Computed values

formula	space group	method	remark	highest-frequency Γ mode without LO–TO splitting [cm-1]	experiment
titanium trisulfide (TiS3)	No. 11	revTPSS	it relaxed far from the starting structure; without LO-TO splitting	552	highest zone-centre phonon 559 cm⁻¹ (298 K, Ag mode, Raman)
NaCl-type silver(I) fluoride	-	revPBE+D3	without LO-TO splitting	178	zone-centre TO phonon 176 cm⁻¹ (low temperature)
marshite (copper iodide)	-	PBE+D3	without LO-TO splitting	143	highest zone-centre phonon 126 cm⁻¹ (300 K, inelastic neutron scattering)
orthorhombic antimony triselenide	-	AM05	without LO-TO splitting	222	highest zone-centre phonon 213.3 cm⁻¹ (orthorhombic Pbnm, single crystal, Raman spectroscopy)